Calculated properties

| crystal | symmetry | case | method | remark | result | lab value |
|---|---|---|---|---|---|---|
| freestanding (001)-oriented film of GeO2 in the α-PbO2 structure (Pbcn, 5 cation layers thick) | - | indexed on a 4.3 × 5.3 × 4.8 Å cell, bare | r²SCAN+rVV10 | not checked against measurements; the k-mesh can miss a band edge | bulk-referenced electron affinity (average of the two surfaces) 6.28 eV | - |
| gas-phase reaction GaBr3(OH2) → GaBr3 + H2O | - | - | a collision-limit estimate on ωB97M-V//PBE0-D3(BJ) | not checked against measurements | log₁₀ of the upper-bound high-pressure-limit rate coefficient in s⁻¹ at 200 °C 8.6; log₁₀ of the upper-bound high-pressure-limit rate coefficient in s⁻¹ at 300 °C 10.0; log₁₀ of the upper-bound high-pressure-limit rate coefficient in s⁻¹ at 400 °C 10.9 | - |
| AlN | - | Al antisite on the N site (AlN), charge 0, spin 1, about C3v symmetry, nucleus: Al with 4 N at 1.87 to 1.90 Å, 4.88 Å from the atom with the most spin, mean of 6 alike | DD-PBE0 on HSE06 geometries | - | ²⁷Al quadrupolar coupling constant 2.71 MHz; local spin population from Voronoi analysis 0.007 electrons | - |
| Nb | Im-3m | Ag migration by the vacancy mechanism, path: the lowest for long-range travel, on Nb's site, paired with a vacancy of Nb | RPBE | a rival form or path lies close; the same calculation in PBEsol missed its lab check | activation volume for migration (positive when the barrier increases with pressure) 1.2 Å³; strain derivative of the migration barrier for biaxial strain in the (110) plane (tensile positive), minimum over orientations -78 meV/%; biaxial strain sensitivity of the activation energy for migration, (110) plane, tension positive, signed maximum over orientations 65 meV/%; slope of the hopping barrier versus tensile strain for uniaxial loading along [100] -4 meV/% | - |
| hexagonal Re3N | No. 187 | - | RPBE | - | lattice constant a 2.8394 Å; cell length c 7.1925 Å | a = 2.811, c = 7.154 Å |
| wurtzite CoO(0001) with 5.7 bridging OH per nm² (a model of cobalt's native oxide) | - | reaction O-H* + HfCp(OMe)3 → O-Hf(OMe)3* + CpH (HfCp(OMe)3 = (cyclopentadienyl)trimethoxohafnium), 1.40 nm² cell, gas at 10 Pa | transition-state theory on rev-vdW-DF2//r²SCAN+rVV10 | this method missed its lab check on sticking probabilities; includes a rearrangement of the surface; other bonds change too; this method nearly closes the oxide's gap; with estimated vibrations | log10 of the surface reaction rate constant relative to the adsorbed state, k in s⁻¹, T = 250 °C 8.8 | - |
| bare Si(100) slab with p(2×2) dimer buckling | - | O atom (in ClMoO2; bonded to Mo, and to Si of the surface) of the adsorbed product of the step MoO2Cl2 → MoO2Cl* + Cl*, coverage 0.85 per nm² | r²SCAN ΔSCF on r²SCAN+rVV10 geometries | not checked against measurements; the product may have lower forms; less sure, as electrons probably drifted into a level that the hole pulls down | O 1s binding energy shift relative to O bonded to Mo in gas-phase MoO2Cl2 -2.54 eV; O 1s core-level shift minus its initial-state part, relative to O bonded to Mo in gas-phase MoO2Cl2 -1.81 eV | - |
| low-density amorphous InGaZnO4 (4.75 g/cm³) | - | Ga atom (bonded to 4 O at 1.81 to 1.90 Å) (the lower in coupling of 2 such), defect-free, quenched sample 8 | r²SCAN with semicore states | such values missed their lab check; a learned potential made the glass | ⁷¹Ga C_Q 13.8 MHz | - |
| cubic Mo | No. 229 | solute W on the (110) surface, unreconstructed, with the step along [1-11], on the vicinal (5 4 -1) surface with terraces 11.5 Å wide, one W per 8.1 Å of step, with W in place of a step-edge Mo atom | RPBE on rescaled PBEsol geometries | - | local magnetic moment on W 0.0 μ_B | - |
| gaseous ZnCl(hfac) | - | name: chloro(hexafluoroacetylacetonato)zinc | ωB97X-D3(BJ) | - | Hirshfeld charge on Zn 0.58 e; Hirshfeld charge on Cl -0.31 e; Hirshfeld charge on the hexafluoroacetylacetonato ligand -0.28 e | - |
| free-standing wz-ZnO(0001) (bulk space group P6_3mc, thickness of 3 cation layers) | - | 2×2 cell, with 2 × (F⁻ added on the positive face and H⁺ added on the negative face) per 36 Å² cell | r²SCAN+rVV10 | not checked against measurements; rough, as the bare film leaves this phase | E_ads per charge pair put on the faces of the bare film by taking up HF (negative if favourable) -1.666 eV | - |
| cubic Ta | No. 229 | randomly placed Si atoms on Ta sites, 12.0 per 100 lattice sites | DFT-PBEsol | - | closest Si···Si contact 2.65 Å; smallest separation between any silicon atom and its nearest tantalum neighbour 2.48 Å; closest Ta···Ta contact 2.64 Å | - |
| electron-impact fragmentation of Hf(O)H gas into the cation HfH⁺ and the atomic anion O⁻ | - | - | r²SCAN-D4//ωB97X-D3(BJ) | not checked against measurements | thermochemical threshold at 0 K 13.38 eV | - |
| α-phase AlF3(11-20) | - | ligand transfer F* + TiCl4 → Cl* + TiFCl3, which hands Cl to a top Al atom (originally bonded to 5 F), 1.39 nm² cell | r²SCAN+rVV10 | a ligand has nearly transferred in the adsorbed state | ΔE_ZPE for the barrier measured from the adsorbed state 0.00 eV; zero-point vibrational energy correction to the adsorption energy before reaction 0.03 eV | - |
| Y vacancy on the Y-terminated (010) surface of CrB-type YSi | - | ideal cut, lowest-energy termination | RPBE + transition-state theory with r²SCAN vibrations | the same calculation in r2SCAN missed its lab check on pure metals' adatoms; uses lower magnetic states in which it wasn't relaxed; this ideal face wouldn't be stable in equilibrium | log₁₀(D∥ / cm² s⁻¹) of the defect at 300 °C, parallel to [001] -23.8; lg(δD) for surface mass transport parallel to [001], δD in cm³/s, T = 100 °C, stoichiometric crystal -50.6; lg(δD) for surface mass transport parallel to [001], δD in cm³/s, T = 300 °C, stoichiometric crystal -36.2; lg(δD) for surface mass transport parallel to [001], δD in cm³/s, T = 400 °C, stoichiometric crystal -32.2 | - |
| decomposition of adsorbed Mo((CH3)3CN) to an adsorbed Mo atom and adsorbed (CH3)3CN on the Si-terminated (110) surface of Mo5Si3 | - | - | harmonic transition-state theory on r²SCAN+rVV10//rev-vdW-DF2 | the same calculation in rev-vdW-DF2 missed its lab check on barriers; the saddle has no imaginary mode on a rigid slab | lg(k_fwd/s⁻¹) at 200 °C -4.7; lg(k_fwd/s⁻¹) at 300 °C -1.7; lg(k_fwd/s⁻¹) at 400 °C 0.4; log10 kb (s⁻¹ per site, unit coverages) at 300 °C 2.5 | - |
| TiNBr on the N/Ti-terminated (100) surface of TiN | - | - | rev-vdW-DF2 | - | adsorbate net charge from Bader charge analysis -0.52 e; adsorption-induced work function change at a coverage of one adsorbate per 1.07 nm² 0.94 eV; highest harmonic vibrational frequency of the adsorbate 764 1/cm | - |
| gaseous GeCl3(OEt) | - | name: trichloro(ethoxy)germane | binary-encounter-Bethe (BEB) theory on Hartree-Fock orbitals with an ωB97M-V threshold | not checked against measurements | total electron impact ionisation cross-section at 12 eV 0.108 Å²; total electron impact ionisation cross-section at 15 eV 1.31 Å²; total electron impact ionisation cross-section at 20 eV 5.30 Å²; total electron impact ionisation cross-section at 30 eV 11.3 Å²; total electron impact ionisation cross-section at 50 eV 16.5 Å²; total electron impact ionisation cross-section at 70 eV 17.7 Å² | - |
| cubic diamond (C) | - | F substitutional (FC), charge -2, spin 1/2, about Cs symmetry, nucleus: F with 1 C at 1.31 Å, part of the defect, 1.97 Å from the atom with the most spin | PBEsol on HSE06 geometries | in a test radical the isotropic part was over 25% off the all-electron value | isotropic ¹⁹F hyperfine coupling constant 9.50 MHz; anisotropic ¹⁹F hyperfine constant b (A∥ = a + 2b) 98.5 MHz | - |
| monoclinic ordered Sc0.125Al0.875N | No. 8 | W at an interstitial site (W_i), an ordered alloy, with the pure elements as reservoirs | rev-vdW-DF2 with HSE06 band edges | a lower state may be missing; not checked against measurements | ΔHf (EF = E_VBM + Eg/2) 8.62 eV; defect charge state q (EF at midgap) 2 e | - |
| amorphous oxide of In and Zn in the atomic ratio 1:5 | - | O atom (bonded to 1 In and 3 Zn; 3.27 Å from the defect) at an O vacancy (charge 0; the missing O was bonded to 4 Zn; nearest metals Zn at 1.4 Å, Zn at 1.7 Å, Zn at 2.1 Å, Zn at 2.5 Å and Zn at 3.6 Å) | HSE06 on r²SCAN geometries | such values missed their lab check; a learned potential made the glass | C_Q(¹⁷O) -2.18 MHz | - |
| gaseous 4-MeC6H4NH2 | - | name: 4-methylaniline | B2GP-PLYP-D3(BJ)//ωB97X-D3(BJ) | - | first vertical ionization energy 7.71 eV; adiabatic ionisation potential (AIP) 7.38 eV | - |
| GaN | - | substitutional Mn on the Ga site (MnGa), charge -1, 5 unpaired electrons, no free-carrier scattering, 1e20 defects/cm³, averaged over directions | PBEsol (partly with r²SCAN force constants) + T-matrix and Boltzmann transport | the same calculation in r2SCAN missed its lab check on dopants that give free carriers; the defect's scattering is probably a little low; leaves out scattering by the defect's spin or reorientation | lattice thermal conductivity at room temperature with defect scattering from force-constant changes only 146 W/(m K) | - |
| Hf0.5Zr0.5O2 (polar orthorhombic Pca2₁) doped with Ca on 3.12% of the cation sublattice and charge-balanced by vacancies on 1.56% of O sites | - | stress-free, one quasi-random Zr16Hf15CaO63 cell, uniform polarization reversal through the tetragonal structure | DFT (LDA) | the same calculation in r2SCAN+rVV10 missed its lab check; real films switch at far lower fields | forward intrinsic coercive field (maximum-slope estimate from the switching path) 9.3 MV/cm; homogeneous-switching coercive field from the path's steepest slope, backward 8.5 MV/cm | - |